Calculated properties

With optB86b-vdW, we obtain for Hg₃(BF₄)F in I4̄ a volume of 27 Å³/atom.

Calculations on AgC₂O₂ in C2/m with r²SCAN yield a theoretical least direct gap of 2.38 eV.

Calculations on Na₂Be₃Al₂F₁₄ in P2₁ with r2SCAN+rVV10 yield a density of 2.45 g/cm³, an energy above competing phases of 19 meV/atom and a cohesive energy of 5.19 eV/atom.

With r²SCAN, we obtain for NaH₃F₄ in R32 a density of 1.93 g/cm³.

With r²SCAN, we obtain for NbPt₂ in Immm a width of the hyperbolic range of photon energy of 0.00 eV, a chroma C* of 2, a lightness L* of 78, a redness a* of 2, a yellowness b* of -1 and a least plasma energy over polarisations of 3.82 eV.

Calculations on CsGaOBr₂ in Pbcm with r²SCAN yield a net magnetic moment of 0.0 μB/atom.

Calculations on LiInSnTe₄ in I4̄ with r2SCAN+rVV10 yield a density of 5.22 g/cm³ and a cohesive energy of 3.01 eV/atom.

With HSE, we obtain for NaCaSb in Pnma a theoretical band gap of 1.8 eV.

Calculations on MoFeP2 in P63/mmc with r²SCAN yield a share of sunlight that a flat surface absorbs of 51 %, a plasmonic quality −ε1/ε2 at 532 nm of 0.00, a reflectance at 532 nm of 43 % and a transmittance of daylight through a film 10 nm thick of 27 %.

With r²SCAN, we obtain for Mg₉Sc₂O₉N₂ in I4/mmm a formation energy of -2.8 eV/atom.

Calculations on Hf₃Si₂ in P4/mbm with PBEsol with the coupling to phonons yield a Sommerfeld coefficient γ of 11.49 mJ/(mol K²).

With HSE, we obtain for KMg₄(BO₃)₃ in P2/c a theoretical least direct gap of 5.29 eV.

With r2SCAN+rVV10, we obtain for Zn2(NH2)F3 in P21/m a formation energy of -1.6 eV/atom.

With GGA-PBEsol, we obtain for L12 LuAl3 in Pm-3m a phonon-limited resistivity at 300 K of 7 μΩ cm.

With HSE, we obtain for NaAlB₂O₅ in P1 a theoretical band gap of 6.7 eV.

Calculations on CrSeI in Pmma with r²SCAN yield a net magnetic moment of 0.0 μB/atom.

Calculations on Mg₅Zn₃Ta₄O₁₈ in P3 with r2SCAN+rVV10 yield a density of 6.85 g/cm³ and an energy above competing phases of 10 meV/atom.

With r²SCAN, we obtain for Na3Li4Cu10 in P4/mmm a volume of 17 Å³/atom.

Calculations on Cs₂NaRhF₆ in R3̄m with r2SCAN+rVV10 yield a density of 5.00 g/cm³, an energy above competing phases of -53 meV/atom and a cohesive energy of 4.07 eV/atom.

In the lab, Al2Te3 (hexagonal, P63mc) shows a band gap of 2.2 eV. In the lab, Al2Te3 (phase not stated) shows a band gap of 2.5 eV. Calculations on Al₂Te₃ in Imm2 with HSE yield a theoretical least direct gap of 1.78 eV and a theoretical band gap with spin-orbit coupling of 1.74 eV.

Calculations on HfBF in P3̄m1 with r2SCAN+rVV10 yield a density of 9.96 g/cm³, an energy above competing phases of 177 meV/atom, a cohesive energy of 6.71 eV/atom and a states at Fermi level of 0.15 per eV per atom.

Calculations on VOs in Pm3̄m with r²SCAN yield a volume of 14 Å³/atom.

With r²SCAN, we obtain for Zr3AsSe3 in Pm-3m a volume of 23 Å³/atom.

With r2SCAN+rVV10, we obtain for BaIn₂Br₄ in Pmn2₁ (remark: or more) an electron mass in the heaviest direction of 50 mₑ.

With r2SCAN+rVV10, we obtain for chalcopyrite ZnGeAs₂ a lowest optical vibration at Γ of 72 cm⁻¹ and a highest vibration at Γ, with the longitudinal shift of 286 cm⁻¹.

Experiment gives LiReO4 (P-1) a volume of 14.47 Å³/atom (diffraction). Calculations on LiReO₄ in I4₁/a with r²SCAN yield a volume of 13 Å³/atom.

Calculations on MgNH in P4/nmm with PBEsol's harmonic phonons yield a signed zero-point shift of the gap at a fixed lattice of -371 meV and a shift of the gap at 300 K at a fixed lattice of -500 meV.

With GGA-PBEsol, we obtain for CrB-type WB a logarithmic mean energy of the phonons that couple of 23.2 meV, a London penetration depth without defects of 34 nm, a coherence length without defects of 109 nm, a spread of the superconducting gap over the Fermi surface of 48 % and a product of λ and the phonons' mean square energy of 843 meV².

Calculations on In2SeS in R-3m with r²SCAN yield a density of 5.96 g/cm³, an energy above competing phases of 157 meV/atom, a cohesive energy of 3.11 eV/atom and a states at Fermi level of 0.50 per eV per atom.

Calculations on RhSe in P6₃/mmc with r²SCAN yield a density of 8.91 g/cm³, an energy above competing phases of 132 meV/atom, a cohesive energy of 4.28 eV/atom and a states at Fermi level of 0.65 per eV per atom.

With HSE, we obtain for NaZn₂ScO₄ in P3̄m1 a theoretical band gap of 3.7 eV.

Calculations on RbMgPO4 in Pna21 with r2SCAN+rVV10 yield a net magnetic moment of 0.0 μB/atom.